Q: What does PET-OMat-S+D3(BJ) (machine-learned potential) give for BiAg2PS4 [C2/m, no. 12] (remark: without LO-TO splitting)?
A: The top optical phonon is 283 cm-1.

Q: What does MACE-MPA-0 (machine-learned potential) give for Pd2BaPSb [P4mm, no. 99] (-2% (001) biaxial strain)?
A: The volume is 23.5 Å³/atom.

Task: estimate the PET-MAD-S 1.6 (machine-learned potential) result for Ga2AlN2P [P3m1] (-0.75% biaxial strain in the (0001) plane).
Answer: volume 13.5 Å³/atom

Task: estimate the DFT (PBE) result for ordered VTa0.5Nb0.5O4 [C2/m, no. 12] (under uniaxial strain of +3% in the [100] direction).
Answer: density of states within about 0.4 eV of the Fermi level 0.508 states/eV per atom, spin polarisation near the Fermi level 86.86 %, largest spin moment on one atom 1.679 μB, energy relative to the unstrained cell 4.112 meV/atom and uniaxial stress, positive in tension 4.233 GPa

Task: estimate the PBE+D3 result for a free-standing 2D crystal of InSbTe3 (+2% uniaxial strain along the shortest lattice vector).
Answer: calculated band gap 0.27 eV

In experiments on GaAs (F-43m), the volume is 22.59 Å³/atom (diffraction).
Task: estimate the DFT (PBE) result for 2H-gallium(III) arsenide.
Answer: volume 24.0 Å³/atom

Q: What does PET-MAD-S 1.6 (machine-learned potential) give for AlGa2P2Sb [Cm, no. 8]?
A: The lowest optical phonon at the zone centre (negative if imaginary) is 78.68 cm⁻¹.

Q: What does DFT (PBE) give for NiFeMn2P2 [Pmc2_1, no. 26]?
A: The lattice constant a is 3.456 Å, the lattice constant b is 6.728 Å and the lattice constant c is 5.888 Å.

Task: estimate the DFT (PBE) result for MoFe [Pm-3m, no. 221].
Answer: density of states at the Fermi level 0.886 states/eV per atom, mean Fermi velocity 3.915 10⁵ m/s, spin polarisation near the Fermi level 48.83 %, shear modulus (Hill average) 64.95 GPa, Young's modulus (Hill average) 177.2 GPa and elastic constant C11 261.6 GPa

Q: What does DFT (PBE) give for GeSiN2O [P2_1, no. 4] (+0.75% (100) biaxial strain)?
A: The mean electron mass is 0.42 m_e.

Experimentally, unstrained MnCs2S2 (Ibam) has a volume of 33.54 Å³/atom (diffraction).
Task: estimate the DFT (PBEsol) result for MnCs2S2 [Ibam, no. 72] (under uniaxial strain of +1.5% in the [001] direction).
Answer: volume 31.9 Å³/atom

Q: What does optB88-vdW give for ordered In0.25Ga0.75Se0.75S0.25 [P3m1, no. 156] (+2% (0001) biaxial strain, out-of-plane dimension fixed)?
A: The mean electron mass is 0.10 m_e.